Computed values

Formula, Space group, System, Method, Remark, Result, expt.
ordered Sn0.375Si0.625, Cmm2, -, PET-OMat-S (machine-learned potential), -, elastic Debye temperature 335.4 K, -
ordered FeSe0.75Te0.25, Pmm2, "under biaxial strain of +2% in the (001) plane, other dimensions fixed", PBEsol, -, magnetic moment 1.00 μB per atom, -
marcasite-type OsSb2, -, under uniaxial strain of -1% in the [100] direction, r2SCAN, -, volume 21.6 Å³ per atom, unstrained OsSb2 (Pnnm): volume 20.95 Å³/atom (diffraction)
SnSi4C5, R3m, +1.6% uniaxial strain along [0001], PBE, -, electron effective mass 0.34 electron masses, -
SnZrS2Te2, -, ultrathin sheet, rev-vdW-DF2, -, density of states within about 0.2 eV of the Fermi level 0.288 states/eV per atom, -
MgCd3Zn2O6, P3m1, P3m1 order with 12% unlike pairs, MACE-MPA-0 (machine-learned potential), -, elastic constant C44 19.51 GPa; highest zone-centre vibration of the computed cell 548.8 cm⁻¹; energy relative to the P3m1 order with 25% unlike pairs -1.884 meV/atom, -
Na5AgF6, P2/m, under uniaxial strain of +2.4% in the [100] direction, PBE, -, calculated smallest direct gap 2.585 eV, -
GaIn4As5, Imm2, at 0.5 GPa, MS2, doubtful: so small a gap may close between the k-points, calculated band gap 0.09 eV, "In0.8Ga0.2As (alloy, zinc blende, F-43m): band gap 0.56 eV (film, 77 K, photoluminescence)"
tetragonal BaTiO3, P4mm, under biaxial strain of -0.5% in the (001) plane, PET-OMAD-S (machine-learned potential), -, "energy relative to the unstrained cell 0.552 meV/atom; mean in-plane stress, positive in tension -1.379 GPa", -
MgGeO2, P4mm, -, vdW-DF-cx, without LO-TO splitting, highest zone-center phonon 620 cm⁻¹, -
In3PAs2, Pmm2, under biaxial strain of +1% in the (001) plane, MACE-MPA-0 (machine-learned potential), -, "energy relative to the unstrained cell 1.095 meV/atom; mean in-plane stress, positive in tension 0.610 GPa", -
Al6P4AsSb, Cm, -, GFN1-xTB (tight binding), -, volume 21.9 Å³ per atom, -